BEEF-vdW run on CuInPtSc (F-43m, No. 216) finished: theoretical band gap = 0.00 eV
HSEsol run on AgAu2Sn (Pm, No. 6), on the lattice of Au2InSn finished: theoretical band gap = 0.00 eV
r2SCAN meta-GGA run on Ir7Nb (Fm-3m, No. 225), on the lattice of ZrIr7 finished: theoretical band gap = 0.00 eV
MVS run on GaS (R3m, No. 160), +3% biaxial strain in the (0001) plane finished: theoretical band gap = 1.88 eV; vs lab value: GaS (3-layer polytype, R3m): band gap 2.53 eV (nanostructure, optical)
PBEsol+U run on O4SiTi (I41/a, No. 88) finished: theoretical band gap = 2.84 eV
AM05 run on Y2C electride (R-3m) finished: theoretical band gap = 0.00 eV; vs lab value: band gap 0 eV (metallic, no gap)
DD-r2SCANH run on HfLiRhSn (F-43m, No. 216) finished: theoretical band gap = 1.76 eV
GW (G₀W₀@r2SCAN) run on ZrSSe (P21/m) finished: theoretical band gap = 1.45 eV; vs lab value: ZrSSe (alloy, P-3m1): band gap 1.32 eV (optical absorption)
GGA-PBEsol run on ordered ZnSe0.6S0.2Te0.2 (Cm, No. 8), -1% biaxial strain in the (001) plane finished: theoretical band gap = 0.89 eV
HSE06 hybrid DFT run on O4SiZn2 phase III, +1% biaxial strain in the (010) plane finished: theoretical band gap = 4.70 eV; vs lab value: unstrained O4SiZn2 (willemite, R-3): band gap 5.4 eV
HSE06 hybrid DFT run on K2Li4BiAs (Pmm2) finished: theoretical band gap = 0.83 eV
HISS run on La2NiZn (Fm-3m, No. 225) finished: theoretical band gap = 0.00 eV
optB88-vdW run on LiMg2NTe (P4/mmm, No. 123) finished: theoretical band gap = 0.99 eV
r2SCAN+SOC run on ordered Sn0.5Ge0.4Si0.1 (Imm2, No. 44), at 6 GPa finished: theoretical band gap = 0.00 eV
HSE06 hybrid DFT run on HfRe (Pm-3m, No. 221), on the lattice of TiRe finished: theoretical band gap = 0.00 eV
r2SCAN+D3(BJ) run on VW2N3 (Cm) finished: theoretical band gap = 0.00 eV
WC run on AlAs6BGa4 (P3m1, No. 156), on the lattice of Ga4AlBP6 finished: theoretical band gap = 0.24 eV
HSE06 hybrid DFT run on Al2LuN3 (Imm2, No. 44) finished: theoretical band gap = 3.29 eV
r2SCAN meta-GGA run on AgKSe (P4/nmm, No. 129) finished: theoretical band gap = 0.92 eV
DFT-LDA run on BiP3S2Te4 (R3m, No. 160) (remark: doubtful: the gap is so narrow that the bands may be crossed or inverted) finished: theoretical band gap = 0.02 eV
DFT-LDA run on AgRuSi2Yb (F222, No. 22) finished: theoretical band gap = 0.00 eV
HSE06 hybrid DFT run on O2Ti-II (Pbcn, No. 60) finished: theoretical band gap = 4.24 eV; vs lab value: O2Ti (Pbcn): band gap 3.18 eV (powder, nanostructure, valence-loss EELS and UV-VIS diffuse reflectance)
DSH run on GeHf3O8 (Pmmm, No. 47) finished: theoretical band gap = 4.44 eV
optB88-vdW run on N5Nb2TaTi2 (P3m1, No. 156) finished: theoretical band gap = 0.00 eV
RS-DDH run on Lu4O4S3 (Amm2, No. 38) finished: theoretical band gap = 3.10 eV
HSE06 hybrid DFT run on AgLa5S8 (F-43m, No. 216) finished: theoretical band gap = 3.11 eV
HSE06 hybrid DFT run on Al3C3Y (P63/mmc, No. 194) finished: theoretical band gap = 0.61 eV
HSE06 hybrid DFT run on MgNi3S4 (P-43m, No. 215) finished: theoretical band gap = 0.00 eV
r2SCAN+D4 run on GaSe (Pnnm, No. 58) finished: theoretical band gap = 1.61 eV; vs lab value: GaSe (P-6m2): band gap 1.99 eV (micro-photoluminescence peak at room temperature)
HSE06 hybrid DFT run on AlAsGa4N4 (I-4m2, No. 119) finished: theoretical band gap = 0.00 eV
HSE06 hybrid DFT run on Cd2Pd6Pt3Tl (C2/m, No. 12) finished: theoretical band gap = 0.00 eV
HSE06 hybrid DFT run on BaLiP (P4/nmm, No. 129), on the lattice of LiBaAs finished: theoretical band gap = 1.06 eV